Computed values

Compound	Space group	System	Theory	Remark	Volume [Å³/atom]	measured
ordered PbS0.5Te0.5	R-3m	-	PET-MAD-S 1.6 (machine-learned potential)	-	30.8	-
HgZn3SeTe3	R3m	-	PBEsol	-	28.0	-
Ti2TaB6	P6/mmm	-	MS2	-	8.7	-
Ca3WO6	C2/m	+3% uniaxial strain along [100]	PBEsol	-	13.1	unstrained Ca3WO6 (P21/c): volume = 12.91 Å³/atom (diffraction)
TaAu	P4/nmm	+1.2% uniaxial strain along [100]	PBEsol	-	17.3	-
SrUO4	R-3m	-	PBEsol	-	13.5	-
Li5TlO4	P2/m	-	r2SCAN	-	9.6	Li5TlO4 (P42/nmc): volume = 10.34 Å³/atom (diffraction)
ScSeCl	Pmmn	-	PET-OMat-S+D3(BJ) (machine-learned potential)	-	24.3	-
BaAs2Sb	C2/m	-	HISS	-	30.6	-
MoSSe	Cm	+2.25% biaxial strain in the (100) plane	rVV10	-	20.5	-
HfNbTi2N4	I4/mmm	-	N12	-	10.1	-
FeNiCu2	P4mm	-	r2SCAN	-	11.3	-
Fe3Mo3Pt2	R32	-	r2SCAN	doubtful: it relaxed to a cell whose proportions differ from the given one's by over 8%	14.3	-
Mg4Bi2AsPO12	Amm2	-	PBEsol	-	12.7	-
Ti2W5	R-3m	-	r²SCAN+SOC	-	15.8	-
barium cuprate	Cmmm	-	r²SCAN+rVV10	-	14.9	-
NbW3	Immm	at 6 GPa	HSE06	-	15.9	-
NaGeP	R3m	-	r2SCAN	-	21.5	-
L12 TaCo3	Pm-3m	+0.8% biaxial strain in the (111) plane	r2SCAN	-	11.8	unstrained TaCo3 (Pm-3m): volume = 12.36 Å³/atom (diffraction)
Sc5Nb2O12	C2/m	-1.5% biaxial strain in the (100) plane	PET-MAD-S 1.6 (machine-learned potential)	-	11.5	-
TaMo2S5Se	P3m1	-	LDA	-	17.6	-
Ni9CuAg2	C2/m	-	HSEsol	doubtful: the cell isn't fully relaxed	12.0	-
K2SiGeH6	Pm	-	r2SCAN	-	16.5	-
TiZnGa2	P4/mmm	-	LDA	-	14.1	-